{"compound": "MgCdTe₂", "space_group": "R3m", "system": "+1.5% (0001) biaxial strain, out-of-plane dimension fixed", "method": "PBEsol", "mean nearest-neighbour distance [Å]": 2.819, "distance from tellurium to the closest atom in its first coordination shell [Å]": 2.811, "longest Te–X distance (X = first-shell neighbor) [Å]": 2.842}
{"compound": "CsCl-type ruthenium monosilicide", "method": "r2SCAN+SOC", "volume per atom [Å³/atom]": 12}
{"compound": "AlB2-type tantalum diboride", "space_group": "P6/mmm", "method": "r2SCAN", "ΔHf [eV per atom]": -0.7, "experimental value": "formation enthalpy -209.2 kJ/mol, or -0.72274 eV/atom (298 K)"}
{"compound": "HgPtAs", "space_group": "P4/nmm", "system": "1.5 GPa", "method": "r2SCAN", "remark": "doubtful", "electronic density of states near the Fermi level (within about 0.2 eV) [states/eV per atom]": 0.437}
{"compound": "Ca₃SbVO₇", "space_group": "I4mm", "method": "PBE", "magnetic moment per atom [μB/atom]": 0.1}
{"compound": "Co₄NiSi₁₀", "space_group": "Immm", "method": "MACE-MPA-0 (machine-learned potential)", "ΔHf [eV per atom]": -0.5}
{"compound": "L12 NbRu₃", "system": "-2.4% (001) biaxial strain", "method": "r2SCAN", "electronic density of states near the Fermi level (within about 0.2 eV) [states/eV per atom]": 1.051, "Fermi velocity averaged over the Fermi surface [10⁵ m/s]": 4.993, "E(ε) − E(0) [meV atom⁻¹]": 20.66, "half-trace of the in-plane stress tensor (compression negative) [GPa]": -9.755}
{"compound": "Ge₂MoCrTe₆", "system": "free-standing 2D crystal, both in-plane lattice constants changed by -2%", "method": "PBEsol", "theoretical energy gap [eV]": 0.0}
{"compound": "CuGaS2", "space_group": "P4/mmm", "method": "r2SCAN", "volume per atom [Å³/atom]": 16, "experimental value": "CuGaS2 (I-42d): volume 18.72 Å³/atom (diffraction)"}
{"compound": "SbNb₂AsO₁₀", "space_group": "Pm", "method": "r2SCAN", "ΔHf [eV per atom]": -2.0}
{"compound": "Fe₄Co₃Ni", "space_group": "P4/mmm", "method": "PBE", "electronic density of states near the Fermi level (within about 0.2 eV) [states/eV per atom]": 1.006, "spin polarisation in the vicinity of the Fermi level [%]": -71.23, "largest on-site spin moment [μB]": 2.818}
{"compound": "GeSi5C6", "space_group": "P3m1", "system": "at 6 GPa", "method": "GFN1-xTB (tight binding)", "hole effective mass (harmonic mean over directions) [m_e]": 1.060}